[DFT-PBEsol] NaCaHfNbO6 (F-43m, #216), lattice fixed to that of NaSrHfNbO6: calculated band gap = 2.47 eV
[sX-LDA] ordered SnS0.5Te1.5 (P-3m1, #164): calculated band gap = 0.00 eV
[DFT (LDA)] InGaB5Sb7 (R3m, #160): density of states within about 0.4 eV of the Fermi level = 0.182 states/eV per atom
[SOGGA] Mn2CoSi (F-43m, #216): net magnetic moment = 0.75 μB per atom
[DFT-HSE06] Sc2FeZn4Ge2 (I4/mmm, #139), (101)-layered antiferromagnetic order (remark: doubtful: it includes the strain energy of another functional's geometry): energy relative to the ferromagnetic start = 24.14 meV per Fe atom
[rVV10] C10H6S2 (P-1, #2): volume = 11.1 Å³ per atom [measured: volume = 11.80 Å³/atom (298 K, diffraction)]
[DFT-r2SCAN] TaHf7N4 (P3m1, #156), under biaxial strain of -0.8% in the (0001) plane: lattice constant a = 3.175 Å, lattice constant c = 20.60 Å, density = 13.72 g/cm³, mean distance to the nearest neighbour = 2.240 Å, shortest distance from N to its first shell of neighbours = 2.203 Å, longest distance from N to its first shell of neighbours = 2.265 Å
[DFT-r2SCAN] AlB2-type hafnium diboride, +3% strain applied along the [1-100] axis: lattice constant a = 3.203 Å, lattice constant c = 3.452 Å, density = 11.01 g/cm³, mean distance to the nearest neighbour = 2.047 Å, shortest distance from B to its first shell of neighbours = 1.815 Å, longest distance from B to its first shell of neighbours = 1.874 Å [measured: unstrained HfB2 (AlB2 type, P6/mmm): density = 11.2 g/cm³ (X-ray density); unstrained HfB2 (hexagonal, P6/mmm): a = 3.141 Å]
[PET-OMat-S (machine-learned potential)] A15-type V3Ge: lowest optical phonon at the zone centre (negative if imaginary) = 119.8 cm⁻¹
[DFT (LDA)] VMnIrNi (Pmmm) (remark: without LO-TO splitting): highest zone-center phonon frequency = 273 cm⁻¹
[TM] LiZrPt2 (P4/mmm, #123), lattice fixed to that of LiNbPt2: density of states within about 0.2 eV of the Fermi level = 0.633 states/eV per atom
[AM05] cubic perovskite SrTaO3: calculated band gap = 0.00 eV